Simulation summary

* monoclinic Ca3P14 [P21/c]: r2SCAN volume 22.8 Å³ per atom
* cubic Ca3AsN: r2SCAN+rVV10 volume 21.1 Å³ per atom [experiment: Ca3AsN (Pnma): volume = 21.54 Å³/atom (diffraction)]
* tetragonal K3NaSn3Se8 [P4/nbm]: r2SCAN+rVV10 volume 30.0 Å³ per atom
* γ-cobalt metavanadate [P-1]: HSE06 volume 11.2 Å³ per atom [experiment: volume = 11.04 Å³/atom (diffraction)]